{"compound": "Pb3Ge2Se5", "space_group": "R-3m", "system": "at 1 GPa", "method": "PBEsol", "cell volume per atom [Å^3/atom]": 25.0}
{"compound": "WVC2", "space_group": "Pmm2", "system": "+3% biaxial strain in the (001) plane, other dimensions held", "method": "MACE-MPA-0 (machine-learned potential)", "E_strain [meV/atom]": 48.87, "average in-plane normal stress (+ tensile, − compressive) [GPa]": 24.71}
{"compound": "In2GaAsSb2", "space_group": "P3m1", "method": "rSCAN", "calculated Eg [eV]": 0.00}
{"compound": "TiO2", "space_group": "P4_2/nmc", "system": "on the lattice of ZrO2", "lab value": "unstrained TiO2 (phase not stated): band gap = 3.2 eV (pure)", "method": "PBE0", "calculated Eg [eV]": 3.87}
{"compound": "bct C", "space_group": "I4/mmm", "lab value": "C (diamond, Fd-3m): shear modulus = 535 GPa (Voigt-Reuss-Hill average), Young's modulus = 1141 GPa (natural diamond)", "method": "PET-OMAD-S (machine-learned potential)", "G_Hill [GPa]": 417.1, "isotropic Young's modulus in the Voigt–Reuss–Hill (VRH) scheme [GPa]": 925.4, "elastic stiffness c11 [GPa]": 923.4, "elastic stiffness c12 [GPa]": 163.9, "elastic stiffness c13 [GPa]": 49.11, "elastic stiffness c33 [GPa]": 1189}
{"compound": "SbBN2", "space_group": "Cmm2", "system": "on the lattice of AlBN2", "method": "rev-vdW-DF2", "⟨dNN⟩ [Å]": 1.503, "average distance from the Sb site to its 3 nearest neighbors [Å]": 1.908}
{"compound": "V3Ga2N", "space_group": "P4_132", "method": "PBE", "remark": "doubtful: it includes the strain energy of another functional's geometry", "formation energy per atom [eV per atom]": -0.58}
{"compound": "Ba2CuSe3", "space_group": "P-6", "method": "PBE", "unit cell dimension a [Å]": 7.562, "cell parameter along the c axis [Å]": 4.894, "crystal density [g/cm3]": 3.940, "⟨dNN⟩ [Å]": 2.633}
{"compound": "AgHgAsS3", "space_group": "Cc", "system": "-0.5% biaxial strain in the (001) plane", "method": "PBE", "conduction-band effective mass [m₀]": 0.56}
{"compound": "InGa2AlSb4", "space_group": "Cm", "method": "PBEsol", "formation energy per atom [eV per atom]": -0.08}
{"compound": "SnGe", "space_group": "P3m1", "system": "-1% biaxial strain in the (0001) plane", "method": "r2SCAN", "strain perpendicular to the (0001) plane [%]": 0.360}
{"compound": "Sc2GaN3", "space_group": "P-3m1", "system": "+1.2% biaxial strain in the (0001) plane", "method": "LAK", "conduction-band effective mass [m₀]": 0.46}
{"compound": "VTaO4", "space_group": "Cmc21", "method": "PBE", "formation energy per atom [eV per atom]": -2.44}
{"compound": "Ge3SiO8", "space_group": "C2/m", "method": "PBE", "crystal density [g/cm3]": 5.565, "⟨dNN⟩ [Å]": 1.842, "unit cell dimension a [Å]": 8.824, "length of lattice vector b [Å]": 5.712, "cell parameter along the c axis [Å]": 4.428, "angle between the a and c axes of the conventional cell [deg]": 90.22}
{"compound": "SiO2", "space_group": "P6222", "system": "-2% biaxial strain in the (10-10) plane", "lab value": "unstrained SiO2 (P6222): volume = 13.23 Å³/atom (diffraction)", "method": "PBE", "cell volume per atom [Å^3/atom]": 13.7}
{"compound": "α-Sn", "space_group": "Fd-3m", "system": "-1.5% uniaxial strain along [111]", "lab value": "unstrained Sn (Fd-3m): volume = 34.19 Å³/atom (diffraction)", "method": "PET-MAD-S 1.6 (machine-learned potential)", "cell volume per atom [Å^3/atom]": 35.3}